Simulation summary

Formula, Space group, Case, Theory, Remark, Result, measured
B2 CdNd, -, -, HISS, -, calculated band gap 0.0 eV, -
IrIn2Sn2, P4/nbm, 2 + 2 superlattice, DFT (r2SCAN), -, volume per atom 24 A^3/atom, -
VSe2H, -, "isolated sheet, two layers, parallel, Se over Se", HISS, -, ionisation energy 6.2 eV, -
Mg2Zn2SSe3, Cm, -, DFT (PBEsol), -, conduction-band effective mass 0.14 mₑ, -
ordered Hf1.5Zr1.5Pt2Ni, "Pm, no. 6", 1 + 1 superlattice, SevenNet-l3i5 (machine-learned potential), -, θD^el 186.1 K, -
intermetallic Pt2Co3Cu3, "R-3m, no. 166", 1 + 1 superlattice, r²SCAN-L, -, calculated band gap 0.0 eV, -
chromium arsenide CrAs2, "P6_3/mmc, no. 194", -, DFT (r2SCAN), -, R(589 nm) 47.80 %; optical constant n at 589 nm 4.570; imaginary refractive index (589 nm) 1.999; optical constant n at 193 nm 1.148; imaginary refractive index (193 nm) 2.629, -
fergusonite LuNbO4, C2/c, -, DFT (PBEsol), doubtful, conduction-band effective mass 1.54 mₑ, -
CdTiO3, R3c, -, BEEF-vdW, -, formation energy -2.3 eV atom⁻¹, "CdTiO3 (phase not stated): formation enthalpy = -1231.8 kJ/mol, or -2.5535 eV/atom (298 K)"
intermetallic Mg2LaSmCu4, "P-6m2, no. 187", 1 + 1 superlattice, SevenNet-0 (machine-learned potential), -, bulk modulus B0 63 GPa, -
ScCu4Sn, F-43m, -, DFT (PBEsol), -, volume per atom 14 A^3/atom, -
CsGdSe2, R-3m, -, DFT (PBEsol), -, C33 72.87 GPa; C44 23.38 GPa; highest phonon frequency at q = 0 for the cell used in the calculation 165.1 cm^-1; highest spin magnetic moment among all atomic sites 6.939 μ_B; isotropic Poisson ratio (VRH) 0.254; longitudinal wave speed cL in a polycrystal 3.372 km s⁻¹, -
ordered ScAs0.5Sb0.5, "R-3m, no. 166", -, hybrid DFT (HSE06), -, calculated band gap 0.0 eV, -
intermetallic LaSmMn2Ga2, "P4mm, no. 99", 1 + 1 superlattice, DFT (PBEsol), -, net spin moment 1.8 μB per atom, -
beta-CuRbC2, -, -, DFT (PBEsol), doubtful: two programs disagree under PBEsol, calculated band gap 1.8 eV, -
indium nitride InN, "P4_2/mnm, no. 136", -, evGW@r²SCAN, -, calculated band gap 0.2 eV, InN (P63mc): band gap = 0.7 eV (photoluminescence)
niobium molybdenum selenide NbMoSe4, "R3m, no. 160", 2 + 2 superlattice, r²SCAN+D3(BJ), -, theoretical density 6.625 g/cm^3; mean distance to the closest neighbouring atom 2.561 Å; cell parameter a 3.382 Å; c-axis lattice parameter 76.62 Å; average distance d_avg from Mo to the 6 nearest atoms 2.543 Å; average distance d_avg from Nb to the 6 nearest atoms 2.580 Å, -
intermetallic ZrTa3AlSn, "Amm2, no. 38", 2 + 2 superlattice, SevenNet-0 (machine-learned potential), -, volume per atom 19 A^3/atom, -
iridium germanide IrGe, "P6_3/mmc, no. 194", -, PET-MAD-S 1.6 (machine-learned potential), -, C44 127.6 GPa; highest phonon frequency at q = 0 for the cell used in the calculation 243.0 cm^-1; isotropic Poisson ratio (VRH) 0.305; longitudinal wave speed cL in a polycrystal 4.766 km s⁻¹; polycrystalline shear wave velocity 2.524 km s⁻¹; θD^el 332.2 K, "IrGe (orthorhombic MnP-type, Pnma): Debye temperature = 158 K (ceramic, calorimetric, low-temperature specific heat fit below 6 K)"
potassium copper carbide KCuC2, "P4/mmm, no. 123", -, PBEsol+D3, -, volume per atom 21 A^3/atom, KCuC2 (P42/mmc): volume = 22.92 Å³/atom (diffraction)
intermetallic Ir4CoPtNi2, "P-4m2, no. 115", 2 + 2 superlattice, MS1, doubtful: it includes the strain energy of another functional's geometry, formation energy 0.0 eV atom⁻¹, -
CuAgIn2Te4, Pm, 1 + 1 superlattice, r²SCAN+rVV10, -, volume per atom 32 A^3/atom, -
copper aluminum telluride CuAlTe2, "I-42d, no. 122", -, DFT (LDA), doubtful: it includes the strain energy of another functional's geometry, formation energy -0.2 eV atom⁻¹, -
intermetallic FeCoNi3, "R3m, no. 160", -, SevenNet-l3i5 (machine-learned potential), -, volume per atom 11 A^3/atom, -